compound & space group & system & expt. & theory & remark & result \\
\hline
Zr2SnS6 & C2/m, monoclinic & using the Zr2TiS6 cell parameters & - & r²SCAN+rVV10 & - & frequency of the lowest Γ-point optical mode (negative values denote imaginary frequencies) 57.35 1/cm \\
Ra2SrSe3 & Immm, orthorhombic & - & - & r2SCAN & - & cell volume per atom 37.1 A^3/atom \\
In2B4As3Sb3 & P3m1, trigonal & - & - & r2SCAN & - & formation energy per atom 0.20 eV/atom \\
beta-ZrSi & Cmcm & - & volume 17.49 Å³/atom (diffraction) & r2SCAN & - & cell volume per atom 17.6 A^3/atom \\
AgInI4 & I-4, tetragonal & P = 3 GPa & - & HISS+SOC & without LO-TO splitting & highest optical phonon frequency at Γ 194 1/cm \\
RbBr3 & P-1, triclinic & - & - & PBEsol & - & frequency of the lowest Γ-point optical mode (negative values denote imaginary frequencies) 18.96 1/cm \\
B3As2Sb & P3m1, trigonal & -2.25% biaxial strain in (10-10), no Poisson relaxation & - & B3PW91 & - & calculated smallest valence-to-conduction band gap at the same k-point 2.724 eV \\
Ti3ZrC2As2 & P3m1, trigonal & - & - & PBEsol & without LO-TO splitting & highest optical phonon frequency at Γ 585 1/cm \\